Computed values

[PBEsol] trigonal Al2LaGe2 (P-3m1, #164): a-axis length = 4.280 Å, c-axis length = 6.935 Å, density = 5.104 g/cc, mean nearest-neighbour distance = 2.661 Å [experiment: a = 4.297, c = 7.013 Å (powder, X-ray diffraction)]
[PBEsol] B11 AgZr (P4/nmm, #129), at 9 GPa: a-axis length = 3.375 Å, c-axis length = 6.380 Å, density = 9.096 g/cc, mean nearest-neighbour distance = 2.818 Å, minimum first-shell coordination distance d_min of Zr = 2.845 Å, d_max from Zr to its first coordination shell = 3.384 Å [experiment: AgZr (P4/nmm) at ambient pressure: a = 3.468, c = 6.603 Å (diffraction)]
[PBEsol] Be2C (Fm-3m): a-axis length = 4.313 Å, density = 2.486 g/cc, mean nearest-neighbour distance = 1.868 Å [experiment: a = 4.342 Å (fluorite type), density 2.43 g/cm³ (antifluorite)]
[PBEsol] Ta (Im-3m): a-axis length = 3.282 Å, density = 17.00 g/cc, mean nearest-neighbour distance = 2.842 Å, average distance between Ta and its 8 nearest neighbours = 2.842 Å [experiment: a = 3.306 Å (bcc, 293 K), density 16600 kg/m³ (at STP)]
[PBEsol] zinc-blende ZnS (F-43m): a-axis length = 5.359 Å, density = 4.206 g/cc, mean nearest-neighbour distance = 2.320 Å, minimum first-shell coordination distance d_min of Zn = 2.320 Å, d_max from Zn to its first coordination shell = 2.320 Å [experiment: a = 5.406 Å (sphalerite, synthetic), density 4.088 g/cm³ (sphalerite, at STP)]
[PBEsol] cubic cadmium(II) telluride: a-axis length = 6.493 Å, density = 5.824 g/cc, mean nearest-neighbour distance = 2.812 Å [experiment: a = 6.48 Å (zincblende, 300 K), density 5.8 g/cm³ (zinc blende)]
[PBEsol] LaIn3 (Pm-3m): a-axis length = 4.706 Å, density = 7.703 g/cc, mean nearest-neighbour distance = 3.327 Å, minimum first-shell coordination distance d_min of In = 3.327 Å, d_max from In to its first coordination shell = 3.327 Å [experiment: a = 4.732 Å]
[r2SCAN] tetragonal WZrN (P4/nmm, #129): a-axis length = 3.013 Å, c-axis length = 9.590 Å, density = 11.03 g/cc, mean nearest-neighbour distance = 2.225 Å
[PBEsol] rock-salt AgCl (Fm-3m): a-axis length = 5.449 Å, density = 5.883 g/cc, mean nearest-neighbour distance = 2.725 Å [experiment: a = 5.547 Å (sodium chloride structure), density 5.569 g/cm³ (295 K)]
[PBEsol] tetragonal zirconium monosulfide (ZrS) (P4/nmm, #129): a-axis length = 3.574 Å, c-axis length = 5.412 Å, density = 5.924 g/cc, mean nearest-neighbour distance = 2.592 Å, minimum first-shell coordination distance d_min of Zr = 2.592 Å, d_max from Zr to its first coordination shell = 2.765 Å [experiment: a = 3.55, c = 6.31 Å (diffraction)]
[r2SCAN] trigonal VTi2CN2 (P3m1, #156): a-axis length = 2.982 Å, c-axis length = 7.280 Å, density = 5.530 g/cc, mean nearest-neighbour distance = 2.084 Å
[r2SCAN] rhombohedral SnInAg (R3m, #160): a-axis length = 3.385 Å, c-axis length = 21.26 Å, density = 8.062 g/cc, mean nearest-neighbour distance = 2.952 Å
[PBEsol] rhombohedral Sb (R-3m), +2% biaxial strain in the (0001) plane: a-axis length = 4.409 Å, c-axis length = 10.85 Å, density = 6.644 g/cc, mean nearest-neighbour distance = 2.949 Å, minimum first-shell coordination distance d_min of Sb = 2.949 Å, d_max from Sb to its first coordination shell = 3.316 Å [experiment: unstrained Sb (alpha (grey), rhombohedral, R-3m): density 6.68 g/cm³ (298 K); unstrained Sb (grey, rhombohedral, R-3m): a = 4.308 Å]
[r2SCAN] cubic dimagnesium silicide (Mg2Si) (Fm-3m, #225): a-axis length = 6.328 Å, density = 2.010 g/cc, mean nearest-neighbour distance = 2.740 Å, minimum first-shell coordination distance d_min of Mg = 2.740 Å, d_max from Mg to its first coordination shell = 2.740 Å [experiment: a = 6.351 Å, density 1.94 g/cm³ (fluorite, 293 K)]
[r2SCAN] elpasolite caesium silver antimony chloride, at 2 GPa: a-axis length = 10.49 Å, density = 4.073 g/cc, mean nearest-neighbour distance = 2.837 Å, minimum first-shell coordination distance d_min of Sb = 2.618 Å, d_max from Sb to its first coordination shell = 2.618 Å, relative volume variation = -5.585 % [experiment: Cs2AgSbCl6 (Fm-3m) at ambient pressure: a = 10.713 Å (powder X-ray diffraction)]
[PBEsol] α-germanium, at 1.5 GPa: a-axis length = 5.632 Å, density = 5.401 g/cc, mean nearest-neighbour distance = 2.439 Å, minimum first-shell coordination distance d_min of Ge = 2.439 Å, d_max from Ge to its first coordination shell = 2.439 Å, relative volume variation = -2.128 % [experiment: Ge (diamond, Fd-3m) at ambient pressure: a = 5.658 Å (table headed low temperature), density 5.3267 g/cm³ (300 K)]
[r2SCAN] alpha-elemental tin (Fd-3m, #227), at 2 GPa: a-axis length = 6.475 Å, density = 5.809 g/cc, mean nearest-neighbour distance = 2.804 Å, minimum first-shell coordination distance d_min of Sn = 2.804 Å, d_max from Sn to its first coordination shell = 2.804 Å, relative volume variation = -4.115 % [experiment: Sn (alpha, Fd-3m) at ambient pressure: a = 6.47 Å (286 K); Sn (grey tin, Fd-3m) at ambient pressure: density 5.75 g/cm³ (293 K)]
[PBEsol] trigonal AlSrGeH (P3m1, #156), +1% biaxial strain in the (0001) plane: a-axis length = 4.272 Å, c-axis length = 4.797 Å, density = 4.122 g/cc, mean nearest-neighbour distance = 2.132 Å, minimum first-shell coordination distance d_min of Sr = 2.506 Å, d_max from Sr to its first coordination shell = 2.506 Å [experiment: unstrained AlSrGeH (P3m1): a = 4.242 Å (295 K, powder X-ray diffraction)]
[PBEsol] hexagonal ordered Mg0.5Zn0.5O (P-6m2, #187), -1% biaxial strain in the (0001) plane: a-axis length = 3.437 Å, c-axis length = 4.322 Å, density = 4.571 g/cc, mean nearest-neighbour distance = 1.984 Å, minimum first-shell coordination distance d_min of Mg = 1.984 Å, d_max from Mg to its first coordination shell = 2.161 Å
[r2SCAN] tetragonal Zn2MgO3 (I4/mmm, #139): a-axis length = 3.008 Å, c-axis length = 12.74 Å, density = 5.847 g/cc, mean nearest-neighbour distance = 2.116 Å
[PBEsol] rock salt titanium(IV) carbide (Fm-3m, #225): a-axis length = 4.295 Å, density = 5.021 g/cc, mean nearest-neighbour distance = 2.147 Å, average distance between C and its 6 nearest neighbours = 2.147 Å [experiment: a = 4.327 Å (fcc, X-ray diffraction), density 4.92 g/cm³ (cubic, theoretical)]